Computed values

## W3Te5S [Cm]
DD-r2SCANH results
computed bandgap energy: 1.27 eV

## ScAl3N4 [Pm, No. 6]
DD-RSH-CAM results
computed minimum direct energy gap: 5.547 eV

## Zn2SiO4 [Cmc21, No. 36]
rigid-ion Morse (force field) results
highest Gamma-point phonon wavenumber of the calculated cell: 881.4 cm⁻¹

## Co4PdPt3 [I4/mmm]
HSE06 results
remark: doubtful: it relaxed to a cell whose proportions differ from the given one's by over 8%
total magnetic moment per atom: 1.33 μB/atom

## InGa3BSb5 [R3m, No. 160]
PET-OMat-S (machine-learned potential) results
frequency of the lowest Γ-point optical mode (negative values denote imaginary frequencies): 28.49 cm⁻¹

## Al3B2As5 [Imm2, No. 44]
PBEsol+D3(BJ) results
reciprocal of the direction-averaged inverse hole effective mass: 0.236 mₑ

## NbPt [Pmma, No. 51], [010]–[001] shear strain: +3.6%
SG4 results
remark: without LO-TO splitting
highest-frequency Γ mode without LO–TO splitting: 216 cm⁻¹

## Nb2Pd [Fmmm, No. 69], -1% (100) biaxial strain
r2SCAN results
longest Nb bond length in the first coordination shell: 3.107 Å
strain perpendicular to the (100) plane: 1.499 %

## CdHgTe2 [P-4m2, No. 115], external pressure of 8 GPa
PBEsol results
remark: without LO-TO splitting
highest-frequency Γ mode without LO–TO splitting: 192 cm⁻¹

## rhombohedral GeTe, -0.5% (0001) biaxial strain
r2SCAN results
mean atomic volume: 27.9 Å3/atom
expt.: unstrained GeTe (Fm-3m): volume = 27.27 Å³/atom (diffraction)

## Ag2Te2Se [C2/m]
r2SCAN results
compression modulus: 56 GPa

## PNO [Cc]
PBEsol results
mean atomic volume: 12.7 Å3/atom

## Hf2SSe2Te [P3m1, No. 156], [11-20] axis strained uniaxially by +0.75%
r2SCAN+D3(BJ) results
lattice constant a: 3.772 Å
cell parameter along the c axis: 12.57 Å
crystal density: 7.200 g/cm3
mean nearest-neighbour (NN) spacing: 2.659 Å
smallest first-neighbour distance of selenium: 2.645 Å
longest Se bond length in the first coordination shell: 2.691 Å

## In2Al5Sb4As3 [R3m]
MACE-MPA-0 (machine-learned potential) results
mean atomic volume: 28.7 Å3/atom

## Mg2Sn2SSe3 [Pmm2]
HISS results
computed minimum direct energy gap: 1.466 eV
reciprocal of the direction-averaged inverse hole effective mass: 0.264 mₑ

## Pt2Cu3 [R-3m, No. 166]
HISS results
computed bandgap energy: 0.00 eV

## Ag3AuTeSe [R3, No. 146], -0.8% (0001) biaxial strain
r2SCAN results
frequency of the lowest Γ-point optical mode (negative values denote imaginary frequencies): 44.73 cm⁻¹

## Rb4MgP2 [R-3m, No. 166]
HISS results
remark: without LO-TO splitting
highest-frequency Γ mode without LO–TO splitting: 484 cm⁻¹

## zincblende MgTe
TPSS results
mean atomic volume: 34.4 Å3/atom
expt.: MgTe (P63mc): volume = 33.00 Å³/atom (diffraction)

## Pt2AuCu [P4mm]
r2SCAN results
mean atomic volume: 14.9 Å3/atom

## HgBe3S3Se [R3m, No. 160], [11-20] axis strained uniaxially by +1%
r2SCAN results
mean transverse normal strain: -0.238 %

## AgCu2AsTe4 [I-42m, No. 121]
HSE06 results
mean atomic volume: 28.2 Å3/atom

## AlLaPtAu [R3m, No. 160]
r2SCAN results
crystal density: 10.62 g/cm3
mean nearest-neighbour (NN) spacing: 2.747 Å
lattice constant a: 4.375 Å
cell parameter along the c axis: 15.78 Å
mean Al-site bond distance (CN = 6): 2.623 Å

## Cs2Na2MgZnO4 [C2, No. 5]
MACE-MPA-0 (machine-learned potential) results
compression modulus: 43 GPa

## HfWPtS6 [P3m1, No. 156]
OFR2 results
computed bandgap energy: 0.00 eV

## LuCoC2 [Amm2, No. 38]
r2SCAN results
density of states within about 0.2 eV of the Fermi energy: 0.363 states/eV per atom

## Cu2InGaSe4 [I-4]
r2SCAN results
mean atomic volume: 23.2 Å3/atom

## CH4 [I-43m], at 0.5 GPa
PET-OMat-S+D3(BJ) (machine-learned potential) results
remark: without LO-TO splitting
highest-frequency Γ mode without LO–TO splitting: 3094 cm⁻¹

## TiNbC [R-3m, No. 166]
HISS results
mean atomic volume: 13.4 Å3/atom

## zincite (ZnO), -3% equibiaxial strain in (10-10), other strain components zero
HSE06 results
computed minimum direct energy gap: 2.622 eV
energy difference ΔE with respect to the unstrained lattice: 22.60 meV per atom
average in-plane stress (tensile positive): -10.68 GPa
expt.: unstrained ZnO (wurtzite, P63mc): band gap = 3.37 eV

## GaAlN2 [P4/mmm, No. 123]
WC results
mean atomic volume: 9.0 Å3/atom

## Al2AsSb [P-4m2, No. 115], +2.4% (001) biaxial strain
PET-OMAD-S (machine-learned potential) results
mean atomic volume: 26.5 Å3/atom